DFT results

Crystal, System, Functional, Remark, Highest optical phonon frequency at Γ [cm-1], experiment
tetragonal hafnium(IV) oxide, +1.6% biaxial strain in the (001) plane, PBEsol, without LO-TO splitting, 654, unstrained HfO2 (P21/c): highest zone-centre phonon 773 cm⁻¹ (Raman scattering)